MgGe2ZrO5 in #156 | DFT-r2SCAN | calculated minimum direct energy gap: 1.498 eV
B1 PbTe, +1% (001) biaxial strain | DFT (LDA) | V/N: 32.7 Å³ per atom [lab value: unstrained PbTe (Fm-3m): volume = 33.36 Å³/atom (120 K, diffraction)]
TiMoN2 in P-6, -0.5% uniaxial strain along [1-100] | rev-vdW-DF2 | calculated energy band gap: 0.00 eV
CdHg2Zn5S8 (cadmium mercury zinc sulfide) in #6 | DFT-PBE | hole effective mass mh* harmonically averaged over directions: 0.408 mₑ
Ti3VO8 (titanium vanadium oxide) in #12, -0.75% (100) biaxial strain | DFT-PBEsol (remark: doubtful) | density of states N(E) averaged over approximately EF ± 0.4 eV: 0.285 states/eV per atom | degree of spin polarisation around EF: 81.60 %
MoTi3NbN5 (molybdenum titanium niobium nitride) in #107 | rev-vdW-DF2 (remark: doubtful: it includes the strain energy of another functional's geometry) | enthalpy of formation: -1.45 eV per atom
Rb2Sn2O3 (rubidium tin oxide) in #166, -0.5% (0001) biaxial strain | DFT-PBE (remark: doubtful: the differences between the cells may be largely numerical noise or rounding) | CBM effective mass: 0.33 mₑ
HfVSi4 (hafnium vanadium silicide) in #38 | SevenNet-0 (machine-learned potential) | V/N: 14.8 Å³ per atom
MnFeAlSb (manganese iron aluminum antimonide) in #4, ε_[001] = -3%, uniaxial | DFT-PBE | magnetic moment per atom: 0.81 Bohr magnetons per atom
TiSiC2 in #160, +2% (0001) biaxial strain | DFT-PBEsol | hole effective mass mh* harmonically averaged over directions: 1.362 mₑ | energy difference ΔE with respect to the unstrained lattice: 11.10 meV atom⁻¹ | half-trace of the in-plane stress tensor (compression negative): 7.483 GPa
Pb4SSeTe2 in #25 | DFT-PBEsol (remark: doubtful: it includes the strain energy of another functional's geometry) | enthalpy of formation: -0.41 eV per atom
Mg5Zn2O7 (magnesium zinc oxide) in #166 | optB88-vdW (remark: doubtful: it includes the strain energy of another functional's geometry) | enthalpy of formation: -2.66 eV per atom
Zn2SSe in #156, P3m1 configuration, 38% heteroatomic pairs | DFT-PBEsol | calculated energy band gap: 1.20 eV
BaCdAsF in #129 | DFT (LDA) | lowest q = 0 optical phonon frequency ν_opt (minus sign if imaginary): 62.95 cm⁻¹
HgSnSeTe in #160 | DFT-PBEsol | calculated density: 8.236 g/cm^3 | nearest-neighbor distance averaged over all atoms: 2.948 Å | a-axis lattice constant: 4.228 Å | cell parameter along the c axis: 20.55 Å | mean Hg-site bond distance (CN = 6): 2.976 Å
SrPd2AsSb in #107 | PET-MAD-S 1.6 (machine-learned potential) (remark: without LO-TO splitting) | highest-frequency Γ mode without LO–TO splitting: 177 cm⁻¹